Calculations on the (100) surface of Li2PbGeSe4 (space group I-42m) (10.3 Å film) with revTPSS yield an E<sub>vac</sub> − E<sub>CBM</sub> of 4.16 eV.
Calculations on a mercury atom occupying a lithium lattice site in LiAlPb<sub>2</sub>O<sub>6</sub> (space group R3, No. 146) (1 out of 4) with SCAN (remark: doubtful: it includes the strain energy of another functional's geometry) yield a substitution energy of 4.16 eV.
With HISS, we obtain for the (100) surface plane of Ba<sub>2</sub>SnBi<sub>2</sub> (space group Cmc2<sub>1</sub>, No. 36) (4.7-Å-thick slab) a calculated E<sub>gap</sub> of 1.44 eV.
With r²SCAN, we obtain for the (110) surface plane of CsMoO<sub>3</sub> (space group P2<sub>1</sub>/m, No. 11) (8.0-Å-thick slab) a maximum atom-resolved spin moment of 0.934 Bohr magnetons.
Calculations on a cobalt atom occupying a manganese lattice site in SrMnNiAs<sub>2</sub> (space group I-4m2, No. 119) (1 out of 5) with r²SCAN yield a substitution energy of 0.78 eV.
With MACE-MPA-0 (machine-learned potential), we obtain for the (11-20) surface of BaPdZn2 (space group R3m) (4.4 Å film) a surface formation energy of 0.65 J m-2.
With GGA-PBEsol, we obtain for the (100) surface of CoPd3 (space group I4/mmm) (5.7 Å film) a magnetic moment of 0.78 μB per atom.
With r²SCAN, we obtain for BaAu<sub>2</sub> (space group I4<sub>1</sub>/amd, No. 141) a volume of 29.1 Å^3/atom. In the lab, BaAu2 (P6/mmm) shows a volume of 27.44 Å³/atom (diffraction).